Calculated properties

At the HSE06 level, Lu₂AlCr₆N₉ (R3̄) shows a net spin moment of 0.00 μ_B/atom.
At the r²SCAN+U level, Na₄Fe₃OsO₁₂ (P1̄) shows a G-modulus of 63 GPa and a Young's modulus of 162 GPa.
According to r2SCAN, Mn5Si2B (I4/mcm) (remark: the magnetic order is undecided) has a largest atom-resolved magnetic moment of 2.77 μB, a net magnetization of 1.06 T, an unsigned degree of spin polarisation at EF of 3 % and an energy gain of the FM state over the most stable alternative spin configuration of -9.1 meV per magnetic atom.
According to r2SCAN, BaTa₅Ni₃ (P4/nmm) has a volume of 18.7 Å³/atom.
At the r²SCAN+rVV10 level, HfFe₃Ag₂As₄ (P2₁/m) shows a net spin moment of 0.31 μ_B/atom.
At the r2SCAN level, ZrTiCr₂Ge₂ (101) (P2₁/m) shows a vacuum work function of 3.92 eV.
In experiments on MnPt3 (Pm-3m), the volume is 14.83 Å³/atom (diffraction). According to r2SCAN, L12 MnPt3 (Pm-3m) has a volume of 14.9 Å³/atom.
At the r²SCAN+rVV10 level, Al₂Nb₈V₅Te₂₄ (R3̄m) shows a calculated bandgap energy of 0.00 eV.
According to r2SCAN, Cs₄AgI₃ (211) (Im3̄m) has a surface energy γ of 0.15 J/m2.
According to LDA, Ba₅TeS₄ (R3̄m) (compare: mixture) has a LDA equilibrium volume of 32.56 Å³/atom and a LDA-calculated formation enthalpy ΔHf at 0 K of -2.100 eV/atom.
At the r²SCAN+rVV10 level, GaSbO₄ (P2₁2₁2) shows a formation energy of -1.86 eV/atom.
According to r2SCAN, Ta₃C (P2₁/m) has a formation energy of -0.41 eV/atom.
According to r2SCAN, CuBS₂ (P4̄m2) has a K0 of 122 GPa.
As measured, CoS (P63/mmc) has a formation enthalpy of -82.8 kJ/mol. According to r2SCAN, CoS (P6₃mc) has a formation energy of -0.49 eV/atom.
According to r2SCAN, Ni₆Ir (C2/m) has a net spin moment of 0.76 μ_B/atom.
At the r2SCAN level, ScW₂Ge (P1̄) shows a net spin moment of 0.00 μ_B/atom.